| Compound | Symmetry | Case | measured | Functional | Remark | Result |
|---|---|---|---|---|---|---|
| TiPdIn | - | (10-10) film, about 8 Å thick, with Ga for the outermost In | - | HSE06 hybrid DFT | - | work function 4.81 eV |
| Ni2Ga2Al | - | (11-20) film, about 8 Å thick (on the ordered crystal's own axes) | - | DFT-LDA | - | work function 4.83 eV |
| orthorhombic Ba$_{4}$Zn$_{3}$Al | Pmm2, orthorhombic | - | - | GAM | doubtful: it includes the strain energy of another functional's geometry | energy of formation 0.25 eV per atom |
| rhombohedral In$_{7}$GaAs$_{5}$Sb$_{3}$ | R3m, rhombohedral | neutral As-on-In antisite defect (As$_\text{In}$) (site 5 of 7), vs. pure elements, 48 atoms/cell | - | TM | doubtful: it includes the strain energy of another functional's geometry | defect formation energy 1.77 eV |
| rhombohedral Y$_{8}$CTe$_{3}$S$_{3}$ | R$\bar{3}$m, rhombohedral | substitutional P impurity at the S site (P$_\text{S}$), 1 of 6 replaced | - | DFT (PBEsol) | - | substitution energy 0.79 eV |
| orthorhombic InAl$_{2}$NP$_{2}$ | Imm2, orthorhombic | (100) facet, 9.4 Å slab | - | HSE06 hybrid DFT | - | calculated band gap 2.15 eV |
| Zn3Al3Ga2 | R-3m | - | - | MACE-MPA-0 (machine-learned potential) | - | volume 16.5 Å³ per atom |
| monoclinic Ag$_{5}$Sn | C2/m, monoclinic | - | - | DFT (PBEsol) | - | bulk modulus 108 GPa |
| tetragonal Sc$_{5}$FeZn$_{4}$ | P4/mmm, tetragonal | substitutional Cd impurity at the Zn site (Cd$_\text{Zn}$) (next to 8 Sc and 6 Zn), 1 of 16 replaced | - | r2SCAN meta-GGA | - | substitution energy 0.33 eV |
| CsNiF3 | R3m | - | CsNiF3 (P63/mmc): ordered moment = 2.26 μB (for Ni, neutron diffraction) | r²SCAN+rVV10 | - | largest spin moment on one atom 1.738 μB |
| cubic IrRhCuSi | F$\bar{4}$3m, cubic | neutral Cu-on-Rh antisite defect (Cu$_\text{Rh}$), vs. pure elements, 32 atoms/cell | - | PET-OMat-S (machine-learned potential) | - | defect formation energy 0.89 eV |
| monoclinic Ag$_{2}$GaBS$_{4}$ | C2, monoclinic | - | - | HSE06 hybrid DFT | - | mean electron mass 0.22 electron masses |
| Y2ScNiCu2Al3 | Amm2 | Pd substituting for Cu, 1 in 8 | - | HSE06 hybrid DFT | - | density of states within about 0.4 eV of the Fermi level 0.549 states/eV per atom |
| rhombohedral Sc$_{2}$Ru$_{3}$Co | R$\bar{3}$m, rhombohedral | substitutional Ni impurity at the Co site (Ni$_\text{Co}$), 1 of 4 replaced | - | HSE06 hybrid DFT | doubtful: it includes the strain energy of another functional's geometry | substitution energy -0.10 eV |
| stannite-type Cu$_{2}$ZnGeSe$_{4}$ | - | substitutional P impurity at the Se site (P$_\text{Se}$), 1 of 16 replaced | - | HSE06 hybrid DFT | doubtful: the k-mesh, or the interpolation on it, may be too coarse | substitution energy 1.32 eV |
| rhombohedral IrCo$_{2}$NiGa$_{4}$ | R$\bar{3}$m, rhombohedral | (11$\bar{2}$0) facet, 8.2 Å slab | - | r2SCAN meta-GGA | - | surface energy 1.40 J/m² |